Calculated properties

crystal, space group, case, method, remark, result, experimental value
W2Se3Te, #156, +2.4% uniaxial strain along [1-100], LDA, -, calculated electronic band gap 0.76 eV, -
HfGe2TaO8, #21, -, MACE-MPA-0 (machine-learned potential), -, compression modulus 137 GPa, -
1T-titanium diselenide, #164, at 2 GPa, GFN1-xTB (tight binding), doubtful: it relaxed to a cell whose proportions differ from the given one's by over 8%, volume per atom 18.8 Å³ per atom, TiSe2 (P-3m1) at ambient pressure: volume = 21.80 Å³/atom (diffraction)
BaCaTi2O6, #123, +1.5% biaxial strain in the (001) plane, PBEsol, without LO-TO splitting, top zone-centre optical mode 786 cm-1, -
InGaPAs, Pmm2, -1.2% uniaxial strain along [010], PBE, -, a-axis length 4.112 Å; b-axis length 4.088 Å; lattice parameter c 5.913 Å; mass density 4.851 g/cc; mean distance to the closest neighbouring atom 2.480 Å; minimum first-shell distance around As 2.486 Å, -
P3Se2S, #164, -, LDA, -, E_form 0.16 eV/atom, -
MoReTe4, -, freestanding sheet, MACE-MPA-0 (machine-learned potential), -, E_form -0.13 eV/atom, -
WMoP2I2, #26, +1% uniaxial strain along [001], rev-vdW-DF2, -, volume per atom 22.2 Å³ per atom, -
SnSiO4, #5, -, MACE-MPA-0 (machine-learned potential), -, volume per atom 18.8 Å³ per atom, -
LiAgTaNbO6, R3, +2% uniaxial strain along [1-100], PBEsol, doubtful, harmonic average of the effective mass of holes over crystal directions 1.763 m_0, -
CaZnGeSb2, P-6m2, -, LDA, -, N(E) within ~0.2 eV of EF 0.344 states/eV per atom, -
Na2SrSnO4, #187, -1.6% uniaxial strain along [0001], PBE, -, calculated electronic band gap 0.28 eV, -